Computed values

Sr2BN2F [Pnma, #62] by diffusion Monte Carlo on cohesion (with LDA's fixed nodes) => cohesive energy by diffusion Monte Carlo 5.34 eV per atom
TiRe [Pm-3m] by PBEsol => formation energy -0.4 eV per atom
Mg5O(OH)8 [P-3m1, #164] by HSE06 => computed band gap 5.8 eV
orthorhombic gadolinium aluminate (121) by r²SCAN => surface energy 1.6 J/m²
MoZn7 [Fm-3m, #225] by r²SCAN => volume 14 Å³ per atom
spinel ZnCr2Se4 by r²SCAN => bulk modulus 78 GPa [expt.: bulk modulus 74.2 GPa (powder, 300 K, synchrotron XRD in diamond anvil cell)]
Pt11In5 [P2/m, #10] by r²SCAN => net magnetic moment 0.0 μB per atom
PdSn [Pnma, #62] by r²SCAN => shear modulus 40 GPa
V3N2 (111) [Pmn2_1, #31] by r²SCAN => surface energy 2.5 J/m²
CdSbP [I2_12_12_1, #24] by HSE06 => computed least direct gap 1.46 eV
CrVO4 [Cmmm] by r2SCAN+U => formation energy -2.3 eV per atom
orthorhombic perovskite samarium orthoferrite by HSE06 (remark: 4f levels left out) => computed least direct gap 3.61 eV [expt.: optical gap 2.06 eV]
cubic SrVO3 by r2SCAN+DMFT at 600 K => magnetic ions' share of the states at the poorer edge of that gap 0.00 %
NaInS2 [R-3m], (10-14) surface by r²SCAN => ionization potential 5.6 eV
Ti2NbC3 (203) [Pnma, #62] by r²SCAN => surface energy 1.6 J/m²
ThRu2 (110) [Fd-3m, #227] by r²SCAN => work function 3.6 eV
Zr2NiAl3 (10-11) [R-3m, #166], spin polarisation off by PBEsol => surface energy 1.9 J/m²
RbBa4Sb3O [I4/mcm] by r²SCAN => bulk modulus 26 GPa
Fe5Ga2B2 [Cmce, #64] by r²SCAN => formation energy -0.1 eV per atom
NaPbScO4 [Pmc2_1, #26] by r²SCAN => net magnetic moment 0.0 μB per atom
BaCdS2 [Pmc2_1, #26] by HSE06 => computed least direct gap 2.36 eV, computed band gap with spin-orbit coupling 2.34 eV
FeNi2B [Pnma, #62] by r²SCAN => formation energy -0.2 eV per atom
TaFeB [P-62m, #189] by r2SCAN+DMFT at 600 K with a fixed double counting => magnetic ions' share of the states at the poorer edge of the gap by DMFT, taken as 0 if there is no gap or a wide band sets it 0.00 %, mean lasting moment of the Fe atoms by DMFT 0.39 μB
Y2Ir2Si (001) [Immm, #71] by r²SCAN => work function 2.5 eV
LiLaRh2As2 [P-3m1] by r²SCAN => bulk modulus 115 GPa
LiVOF3 [P21] by r2SCAN+U (remark: the magnetic order is undecided) => largest atomic moment 0.76 μB, magnetisation 0.17 T, lead of parallel spins over the best other order 0.0 meV per magnetic atom
Ag2CdSiTe4 [I-42m, #121] by r2SCAN+rVV10 => formation energy -0.2 eV per atom
FeNiAs [Pm, #6] by r2SCAN+DMFT at 600 K with a fixed double counting => magnetic ions' share of the states at the poorer edge of the gap by DMFT, taken as 0 if there is no gap or a wide band sets it 0.00 %, mean lasting moment of the Fe atoms by DMFT 1.74 μB
RbTbO2 [R-3m, #166] by r2SCAN+rVV10 => volume 17 Å³ per atom
Ti4AlSi7 (116) [I-4m2, #119] by r²SCAN => surface energy 1.7 J/m²
KIrF6 (potassium hexafluoroiridate(V)) [R-3, #148] by r²SCAN => shear modulus 10 GPa, Young's modulus 26 GPa
Ti5Te8 [C2/m, #12] by r2SCAN+rVV10 => net magnetic moment 0.0 μB per atom